Computed values

[MS-B86bl] In4TeN3 (space group Pm-3m, no. 221): average volume per atom = 17.9 Å^3/atom
[r²SCAN] Zn2BiS (space group R-3m, no. 166): average volume per atom = 20.3 Å^3/atom
[PET-MAD-S 1.6 (machine-learned potential)] SrCaAg2 (space group Fm-3m, no. 225): average volume per atom = 27.2 Å^3/atom
[r²SCAN] Ga5AlN6 (space group P31m, no. 157): average volume per atom = 11.2 Å^3/atom
[PET-MAD-S 1.6 (machine-learned potential)] Sc2InN3 (space group Immm): average volume per atom = 11.8 Å^3/atom
[SevenNet-l3i5 (machine-learned potential)] Ir6Zn3Al2Ga (space group Immm, no. 71): average volume per atom = 13.9 Å^3/atom
[r²SCANh] Ga5P2As2Sb (space group R3m), at 1.5 GPa: average volume per atom = 22.3 Å^3/atom
[r²SCAN] Ti2Pt2Au2InAl (space group P-4m2, no. 115): average volume per atom = 16.6 Å^3/atom
[GGA-PBEsol] Mg2ScPd3 (space group P4/mmm, no. 123), under uniaxial strain of -1.5% in the [110] direction: average volume per atom = 16.1 Å^3/atom
[MACE-MPA-0 (machine-learned potential)] RbKMgO2 (space group I4mm, no. 107): average volume per atom = 23.9 Å^3/atom
[DFT-LDA] cubic cadmium(II) telluride: average volume per atom = 33.1 Å^3/atom; vs measured: volume 34.01 Å³/atom (diffraction)
[rev-vdW-DF2] Sb4SeTe5 (space group C2/m, no. 12): average volume per atom = 31.8 Å^3/atom
[r²SCAN+D3(BJ)] SrCdSi (space group I-4m2, no. 119): average volume per atom = 26.1 Å^3/atom
[HSE] CuPt4 (space group I4/m, no. 87): average volume per atom = 14.6 Å^3/atom
[r²SCAN] Sc4Pd4AgAu3 (space group Imm2, no. 44): average volume per atom = 17.6 Å^3/atom
[GGA-PBEsol] strontium carbonate (space group R3m, no. 160), -2.25% isotropic strain within the (11-20) plane: average volume per atom = 12.2 Å^3/atom; vs measured: unstrained SrCO3 (Pnma): volume 12.84 Å³/atom (diffraction)